Simulation summary

Experiment gives bulk GeI2 (P-3m1) a band gap of 2.59 eV (optical measurement). LDA gives a sheet of GeI2 (space group R-3m) (2 layers) a calculated E_gap of 1.93 eV.